| Crystal | Space group | Case | Functional | Remark | Result | observed |
|---|---|---|---|---|---|---|
| tetragonal Mg2HfZrCo2Ga2 | P-4m2, no. 115 | on the lattice of Mg2HfZrRh2Ga2 | revTPSS | - | magnetic moment 0.31 μB/atom | - |
| tetragonal In4NPAs2 | P-4m2, no. 115 | - | DFT (PBEsol) | - | volume 23.8 Å³/atom | - |
| tetragonal Ta5Mn4Ni | P4/mmm, no. 123 | at 8 GPa | DFT (PBEsol) | - | volume 13.5 Å³/atom | - |
| monoclinic Al8C2S7O | Cm, no. 8 | -1.5% biaxial strain in the (010) plane | DFT (PBEsol) | - | volume 17.9 Å³/atom | - |
| tetragonal SrAu3Pb | P4/nmm, no. 129 | on the lattice of SrAu3Ge | r2SCAN meta-GGA | - | density of states within about 0.2 eV of the Fermi level 0.398 states/eV per atom | - |
| monoclinic AgNCO | P21/m, no. 11 | - | r²SCAN+D3(BJ) | - | volume 14.5 Å³/atom | volume = 14.89 Å³/atom (diffraction) |
| thortveitite-type Zn2V2O7 | - | - | MGGAC | - | calculated smallest direct gap 3.149 eV | - |
| orthorhombic Cs2KRbMg2Cd2Sb4 | Fmm2, no. 42 | +1.2% uniaxial strain along [100] | PET-OMAD-S (machine-learned potential) | - | energy relative to the unstrained cell 0.559 meV/atom; uniaxial stress, positive in tension 0.439 GPa | - |
| triclinic C12H10N2Te2 | P1, no. 1 | at 4.5 GPa | r²SCAN+D3(BJ) | - | lowest optical phonon at the zone centre (negative if imaginary) 59.68 cm⁻¹ | - |
| Cs2UO2Cl4 | C2/m | +2.25% biaxial strain in the (001) plane | HSE06 hybrid DFT | - | calculated smallest direct gap 4.217 eV | - |
| tetragonal Ba2La2O5 | P4/mmm, no. 123 | - | TM | doubtful | hole mass (harmonic mean over directions) 1.028 m_e | - |
| monoclinic PbGe3O8 | C2/m, no. 12 | - | DFT-LDA | - | electron effective mass 0.18 m_e | - |
| orthorhombic Lu2Rh5B4 | Fmmm, no. 69 | - | r²SCAN+SOC | - | volume 13.2 Å³/atom | - |
| tetragonal AuIn2BiSe2 | I-4m2, no. 119 | - | DFT-LDA | doubtful: it includes the strain energy of another functional's geometry | formation energy -0.08 eV/atom | - |
| hexagonal MgCdCu3Ga | P63mc, no. 186 | - | HSE12 | - | density of states within about 0.4 eV of the Fermi level 0.148 states/eV per atom | - |
| orthorhombic Mg2PN3 | Cmc21, no. 36 | - | GAM | - | bulk modulus 150 GPa | - |
| orthorhombic ScZr2NbC4 | Cmmm, no. 65 | - | HSE06 hybrid DFT | doubtful: it includes the strain energy of another functional's geometry | energy relative to the P2/m order -10.56 meV/atom | - |
| trigonal In3BN2P2 | P3m1, no. 156 | at 6 GPa | HSE06 hybrid DFT | - | calculated band gap 0.00 eV | - |
| rhombohedral Sb2Se2Te | R-3m, no. 166 | +1% uniaxial strain along [11-20] | MACE-MPA-0+D3(BJ) (machine-learned potential) | - | energy relative to the unstrained cell 0.328 meV/atom; uniaxial stress, positive in tension 0.377 GPa | - |
| LiNa2AgO2 | I4/mmm | - | MACE-MPA-0 (machine-learned potential) | - | lowest optical phonon at the zone centre (negative if imaginary) 132.5 cm⁻¹ | - |
| rhombohedral Sc4Pt2PdNi | R-3m, no. 166 | - | DFT-LDA | - | density of states within about 0.2 eV of the Fermi level 0.679 states/eV per atom | - |
| tetragonal La2Cu4GeSb3 | P-4m2, no. 115 | - | SevenNet-0 (machine-learned potential) | - | lowest optical phonon at the zone centre (negative if imaginary) -30.38 cm⁻¹ | - |
| monoclinic AgCuSe6 | C2/m, no. 12 | - | r²SCAN+rVV10 | - | volume 24.4 Å³/atom | - |
| MgGaAlSe3Te | P1 | - | DFT-LDA | doubtful: it includes the strain energy of another functional's geometry | formation energy -0.74 eV/atom | - |